DFT (r2SCAN) gives the (010) surface of CsYCdTe3 in Cmcm (remark: may be polar) a surface energy of 0.55 J/m2. a fit to the RPA's screening (on r2SCAN's bands) gives Cs3In2Cl9 in R-3c an inverse range of the screening of 1.24 Å⁻¹. DFT (r2SCAN) gives LiAg5Cd4 in P-1 a shear modulus of 23 GPa and a Young's modulus of 63 GPa. r2SCAN+D4 gives GaGeTe in R-3m a barrier to sliding of 1.52 meV/Å². r2SCAN+rVV10 gives NaNdPt4 in F-43m a shear modulus of 72 GPa and a Young's modulus of 189 GPa. r2SCAN+rVV10 predicts that GdScO3 in Pnma has a net magnetic moment of 0.00 μB/atom. DFT (r2SCAN) gives tungsten dissolved at low concentration in Fe2Ir3 in R-3m a heat of solution of W of -0.41 eV, a heat of solution of W at saturation of 0.97 eV and a change of volume by one atom of W of 2.1 Å³. DFT (r2SCAN) predicts that the (111) surface of NiPd3 in Pm-3m has a work function of 4.87 eV. hybrid DFT (HSE06) predicts that CaZn2As2 in P-3m1 has a computed least direct gap of 1.28 eV and a computed band gap with spin-orbit coupling of 1.17 eV. GW (G0W0 from r2SCAN) gives MgSiF6 in R-3 a computed band gap of 13.92 eV. r2SCAN+rVV10 predicts that CuMnGaS3 in Cm has a largest atomic moment of 4.09 μB, a magnetisation of 0.00 T and a lead of parallel spins over the best other order of -70 meV per magnetic atom. DFT (r2SCAN) predicts that ZrPd6Bi in P4/mmm has a density of 11.72 g/cm³, an energy above competing phases of 15 meV/atom, a cohesive energy of 4.60 eV/atom and a states at Fermi level of 0.41 per eV per atom. an optimally tuned hybrid (PBE-based) predicts that chalcopyrite CuInS2 in I-42d has a tuned share of exact exchange at short range of 25.7 % and a spread of the Wannier function that it's tuned on of 3.54 Å². r2SCAN+rVV10 gives BaPbO3 in Pnma an elongation of the equilibrium shape of 1.67, a flatness of the equilibrium shape of 1.018, a mean surface energy of the equilibrium shape of 0.81 J/m², a formation energy of a 5 nm particle of -1.758 eV per atom and a sphericity of the equilibrium shape of 0.91. r2SCAN+U+rVV10 predicts that Cu5O2(PO4)2 in P-1 has a largest atomic moment of 0.70 μB, a magnetisation of 0.00 T and a lead of parallel spins over the best other order of -15 meV per magnetic atom. r2SCAN+rVV10 predicts that RuIn7Ga8Sb16 in I-42m has a density of 5.73 g/cm³, an energy above competing phases of 91 meV/atom and a cohesive energy of 3.07 eV/atom. In the lab, Y2Mn2O7 (Fd-3m) shows a saturation moment per atom of 0.4818 μB (powder, 5 K, magnetization versus field). r2SCAN+U gives Y2Mn2O7 in Fd-3m a largest atomic moment of 2.71 μB, a magnetisation of 0.57 T and a lead of parallel spins over the best other order of 5 meV per magnetic atom. DFT (r2SCAN) predicts that Gd11InAl20O48 in F222 has a shear modulus of 107 GPa and a Young's modulus of 268 GPa. DFT (r2SCAN) predicts that SrRh6Si3As in P-6m2 has a density of 8.69 g/cm³, an energy above competing phases of 60 meV/atom, a cohesive energy of 5.48 eV/atom and a states at Fermi level of 0.32 per eV per atom. DFT (r2SCAN) gives Nd5AgTe4 in Immm an energy of the cheapest swap of two unlike atoms of -0.20 eV. the study of a defect (r2SCAN, against HSE06's band edges) predicts that the point defect Na_i in CaMgTi2O6 in R3 has a defect's formation energy in mid-gap, under the growth that favours it of 0.51 eV and an interstitial's formation energy in mid-gap, from its element of -0.17 eV. As measured, Li2MgSnSe4 (orthorhombic diamond-like, Pmn21) has a band gap of 2.62 eV (powder, 300 K, UV-vis-NIR diffuse reflectance). hybrid DFT (HSE06) gives Li2MgSnSe4 in I-4 a computed least direct gap of 2.81 eV. DFT (r2SCAN) gives Cu3RuO6 in R-3 a formation energy of -0.76 eV/atom. r2SCAN+rVV10 gives the neutral point defect V_Bi in BaBiAs2 in C2/m a change of the net moment by a vacancy of 0.00 μB. DFT (r2SCAN) predicts that the (110) Ga2GeSe surface in I-42d has an ionization energy of 5.06 eV. DFT (r2SCAN) predicts that Fe3IrSi4 in R3 has a formation energy of -0.36 eV/atom. r2SCAN+U predicts that CaNi4O8 in R-3m (remark: the magnetic order is undecided) has a largest atomic moment of 1.68 μB, a magnetisation of 0.00 T and a lead of parallel spins over the best other order of -3 meV per magnetic atom. r2SCAN+rVV10 predicts that Zn2TeS in I-42d has a bulk modulus of 65 GPa. Measurements on La2Zr2O7 (pyrochlore, Fd-3m) find a density of 6.07 g/cm³ (single crystal, X-ray density, X-ray diffraction). hybrid DFT (HSE06) gives La2Zr2O7 in Cmc21 a computed least direct gap of 5.39 eV, a density of 5.84 g/cm³ and an energy above competing phases of 69 meV/atom. DFT (r2SCAN) predicts that Cr3N in C2221 has a density of 6.14 g/cm³, an energy above competing phases of 162 meV/atom, a cohesive energy of 4.08 eV/atom and a states at Fermi level of 0.41 per eV per atom. DFT (r2SCAN) gives the (01-18) Ti2VMo2 surface in R-3m a work function of 4.12 eV. an optimally tuned hybrid (PBE-based) predicts that Rb2PaF7 in C2/c has a tuned share of exact exchange at short range of 41.2 % and a spread of the Wannier function that it's tuned on of 0.84 Å².